DFT results

Task: estimate the rSCAN result for GaInSb2 (space group P3m1, No. 156) (+2% (0001) biaxial strain, out-of-plane dimension fixed).
Answer: energy difference ΔE with respect to the unstrained lattice 8.228 meV atom⁻¹ and mean in-plane stress (negative in compression) 2.062 GPa

Task: estimate the GGA-PBEsol result for PdNi3In2 (space group P-6m2) (-1% biaxial strain in the (0001) plane).
Answer: ε⊥ (normal to the (0001) plane) 0.677 %

Q: What does SevenNet-0 (machine-learned potential) give for MnNaH3 (space group Pm-3m, No. 221) (remark: not the ground state)?
A: The volume is 9.1 Å^3/atom.

Q: What does r²SCAN give for Sr2SO5 (space group C2/m)?
A: The ΔHf is -2.52 eV atom⁻¹.

Task: estimate the PET-MAD-S 1.6 (machine-learned potential) result for W2NbTa (space group C2/m, No. 12) (C2/m chemical order, 67% hetero-pairs).
Answer: volume 16.9 Å^3/atom

Q: What does PBE+D3 give for Sn2GeSi3N8 (space group Pm) (remark: doubtful: it includes the strain energy of another functional's geometry)?
A: The ΔHf is -0.36 eV atom⁻¹.

Task: estimate the r²SCAN result for KTaO3 (space group Pnma).
Answer: volume 15.2 Å^3/atom
Measurements on KTaO3 (Pm-3m) find a volume of 12.69 Å³/atom (298 K, diffraction).

Q: What does GGA-PBE give for a 2D sheet of In2Sb2STe5 (remark: doubtful)?
A: The electron affinity is 4.81 eV.

Q: What does GGA-PBEsol give for HfSiC2 (space group P3m1, No. 156)?
A: The volume is 13.0 Å^3/atom.

Q: What does PET-OMat-S (machine-learned potential) give for SiGe15 (space group P3m1, No. 156)?
A: The ΔHf is 0.01 eV atom⁻¹.

Q: What does HSEsol give for SnMg2SiO6 (space group R3, No. 146) (uniaxial strain ∥ [0001]: +2.4%)?
A: The calculated minimum direct energy gap is 5.024 eV.

Q: What does GGA-PBEsol give for Cd5SSe4 (space group R3m, No. 160)?
A: The ΘD (elastic) is 188.3 K.

Task: estimate the MACE-MPA-0 (machine-learned potential) result for tantalum monoarsenide (TaAs) (space group P63/mmc, No. 194).
Answer: volume 17.2 Å^3/atom

Q: What does r²SCAN give for a 2D sheet of platinic oxide (PtO2)?
A: The ionization energy is 7.32 eV.

Q: What does r²SCAN give for Sc4Y3N7 (space group Cm, No. 8) (remark: doubtful)?
A: The effective mass of electrons is 0.23 m_0.

Task: estimate the EAM (force field) result for W2Mo5 (space group C2/m) (at 5 GPa).
Answer: volume 15.5 Å^3/atom

Task: estimate the GGA-PBE result for MnCuRbS2 (space group I-4m2, No. 119) (biaxially strained by -4.5% in the (001) plane).
Answer: volume 20.9 Å^3/atom

Task: estimate the GGA-PBEsol result for thiospinel V2CuS4 (under 4.5 GPa).
Answer: magnetic moment 0.00 μB per atom

Q: What does SevenNet-l3i5 (machine-learned potential) give for ZnSn2GeO4 (space group Cm)?
A: The volume is 18.8 Å^3/atom.

Q: What does HSE06+D3(BJ) give for tin(II) oxide (SnO) (space group Pmn21, No. 31) (uniaxial strain ∥ [001]: -2%)?
A: The calculated minimum direct energy gap is 2.636 eV.
When unstrained SnO (P4/nmm) is measured, the smallest direct gap is 2.27 eV.

Q: What does SevenNet-l3i5 (machine-learned potential) give for cubic tungstia (uniaxial strain ∥ [001]: -4.5%)?
A: The energy difference ΔE with respect to the unstrained lattice is 61.40 meV atom⁻¹ and the uniaxial stress (tension positive) is -32.26 GPa.

Q: What does revPBE+D3(BJ) give for Al3Cu2AgO6 (space group C2/m, No. 12) (biaxially strained by -1.5% in the (001) plane)?
A: The orientationally averaged effective hole mass (harmonic average) is 1.416 m_0.

Task: estimate the optB88-vdW result for Ga3InSeS3 (space group P3m1, No. 156) (biaxially strained by +1.6% in the (0001) plane).
Answer: volume 25.2 Å^3/atom

Q: What does GGA-PBE give for AlW4Nb2Ta (space group P4/mmm, No. 123)?
A: The lowest zone-centre optic mode frequency (negative when imaginary) is 98.10 1/cm.